Computed values

HISS predicts that an AgPbSeF(100) slab in P4/nmm (12.3 Å slab) has a calculated minimum direct band gap of 2.504 eV.

DFT-LDA gives a Sn₂HgS₃(001) slab in I4/mmm (17.7 Å slab) a density of states within about 0.2 eV of the Fermi energy of 0.140 states/eV per atom.

HISS predicts that S substituting for Se (next to 3 Cd and 1 Mg) in MgCd6ZnSe8 in I-4m2 (1 in 16) has a calculated widest gap in the density of states around EF of 2.231 eV and a calculated HOMO-LUMO gap of 2.231 eV.

rev-vdW-DF2 predicts that a two-dimensional crystal of VS₂ in Cmce (number of layers: 2) has a net magnetic moment μ of 0.27 μB/atom.

r2SCAN meta-GGA gives a Pd₈AuIn₂(001) slab in Immm (12.0 Å slab) a density of states within about 0.2 eV of the Fermi energy of 0.673 states/eV per atom.

DFT (PBEsol) predicts that the (001) surface of InAlSe2 in C2/c (9.8 Å film) has an E_vac − E_VBM of 4.72 eV.

BLYP predicts that Sr_K (6-fold site) in K₃ReH₆ in Fm3̄m (1 of 12 replaced) has a total spin moment per cell of 7 μ_B and a largest atomic spin magnetic moment of 1.639 μ_B.

HSE06 hybrid DFT predicts that P_N (site 1 of 3) in ordered ZnSn₀.₅Ge₀.₅N₂ in Pmn2₁ (1 of 16 replaced) has a calculated widest gap in the density of states around EF of 1.389 eV and a calculated HOMO-LUMO gap of 1.389 eV.

DFT-LDA gives a two-dimensional crystal of TaMn₂S₆ in C2/m (layer number N = 1) a WF of 5.71 eV.

vdW-DF3-opt2 gives a Ba₈CuGa₂(110) slab in C2/m (10.8 Å slab) (remark: doubtful: it includes the strain energy of another functional's geometry) a surface formation energy of 0.44 J m-2.

DFT (PBEsol) gives Ga_Zn in B2 YZn (1 of 16 replaced) an energy of substitution of -0.67 eV.

DFT (PBEsol) gives the (100) surface of Ni7Ge2Si in I4/mmm (3.6 Å film) a surface formation energy of 1.96 J m-2.

DFT (PBEsol) predicts that AgTl3Te2 in P21/c has an E_f of -0.21 eV per atom. In experiments on it, the formation enthalpy is -147.3 kJ/mol (298 K, EMF).

r2SCAN meta-GGA predicts that Br substituting for Se in Sc5Se4 in I4/m (1 in 12) has an energy of substitution of 1.49 eV.

GFN1-xTB (tight binding) predicts that Sb_Se (site 3 of 4) in ordered TiW₀.₅Mo₀.₅Se₄ in Imm2 (1 of 16 replaced) (remark: doubtful: it relaxed to a cell whose proportions differ from the given one's by over 8%) has a density of states within about 0.4 eV of the Fermi energy of 0.572 states/eV per atom.

r2SCAN meta-GGA predicts that a BaMnPF(100) slab in P4/nmm (7.9 Å slab) has a surface formation energy of 0.79 J m-2.